Benchmark for Li2TeS3 (P21/c)

### Band gap
| source | value | notes |
|---|---|---|
| PBEsol | 0.64 eV | calculated |
| N12-SX | 1.28 eV | calculated |
| DD-RSH-CAM with spin-orbit coupling | 1.83 eV | calculated |
| LDA | 0.57 eV | calculated |
| r2SCAN | 1.35 eV | calculated |
| HSE06, with r2SCAN's spin-orbit correction | 1.59 eV | calculated |
| HSE06 | 1.62 eV | calculated |
| r2SCAN+rVV10 | 1.16 eV | calculated |
| SG4 | 0.64 eV | calculated |
| TASK | 1.15 eV | calculated |
| expt. | 1.95 eV | powder, diffuse reflectance |

### Highest zone-center phonon (calculated without LO-TO splitting)
| source | value | notes |
|---|---|---|
| r2SCAN | 383 cm⁻¹ | calculated |
| expt. | 364 cm⁻¹ | powder, FT-Raman spectroscopy |